First-principles data

Crystal	Space group	System	Functional	Result	measured
Fe₄MoTa	F-43m	W dopant on a Mo site, 1 in 4	PBEsol	substitution energy -0.07 eV	-
rutile hafnium oxide	-	-	HSE06	cell volume per atom 12.6 Å^3/atom	HfO2 (P21/c): volume 11.53 Å³/atom (diffraction)